Calculated properties

We ran LDA on Li [I4/mmm] and found that its density of states within about 0.4 eV of the Fermi level is 0.473 states/eV per atom, its shear modulus (Hill average) is 5.20 GPa, its Young's modulus (Hill average) is 13.99 GPa, its elastic constant C11 is 30.48 GPa, its elastic constant C12 is 2.37 GPa and its elastic constant C13 is 12.44 GPa. In experiments on Li (bcc, Im-3m), the shear modulus is 4.3 GPa and the Young's modulus is 11.47 GPa (83 K).

We ran GGA-PBEsol on Ge4Si3 [R3m] and found that its energy of formation is 0.02 eV/atom.

When O3-NaRhO2 is calculated with r²SCAN, the density is 6.105 g/cm³, the mean distance to the nearest neighbour is 2.145 Å, the lattice constant a is 3.121 Å, the lattice constant c is 15.28 Å and the mean distance from the Rh site to its 6 nearest neighbours is 2.074 Å. Experimentally, it has a = 3.097, c = 15.527 Å (diffraction).

When orpiment (As2S3) [P21/c] (-1.2% uniaxial strain along [001]) is calculated with rev-vdW-DF2, the hole mass (harmonic mean over directions) is 0.761 m_e, the energy relative to the unstrained cell is 0.940 meV/atom and the uniaxial stress, positive in tension is -1.090 GPa.

We ran AM05 on zinc-blende AlAs (biaxially strained by -2% in the (001) plane) and found that its volume is 22.5 Å³/atom. In experiments on unstrained AlAs (F-43m), the volume is 22.67 Å³/atom (diffraction).

When Cd5S2Se3 [I4/mmm] (-1.2% uniaxial strain along [001]) is calculated with r²SCAN, the volume is 21.9 Å³/atom.

We ran PET-OMat-S (machine-learned potential) on Pd12AuPb3 [P4/mmm] and found that its lowest optical phonon at the zone centre (negative if imaginary) is 38.36 cm⁻¹.

When LaPd2Al2 [P4/nmm] (biaxially strained by +0.5% in the (001) plane) is calculated with optPBE-vdW, the density of states within about 0.2 eV of the Fermi level is 0.702 states/eV per atom, the energy relative to the unstrained cell is 0.076 meV/atom and the mean in-plane stress, positive in tension is 0.324 GPa.

We ran HSE on Nb3Pt5 [P4/mmm] and found that its energy of formation is -0.71 eV/atom.

We ran DD-PBE0 on Ba2Sc2O5 [P4/mmm] and found that its calculated band gap is 3.44 eV.

We ran r²SCAN on BaCu2O2 [I41/amd] and found that its lattice constant a is 5.726 Å, its density is 5.970 g/cm³, its mean distance to the nearest neighbour is 1.992 Å and its longest distance from Ba to its first shell of neighbours is 2.865 Å. In the lab, it shows a = 5.722, c = 10.064 Å (diffraction).

We ran r²SCAN on B2Al2AsSb3 [Fmm2] (remark: doubtful: the gap is so narrow that the bands may be crossed or inverted) and found that its calculated smallest direct gap is 0.098 eV.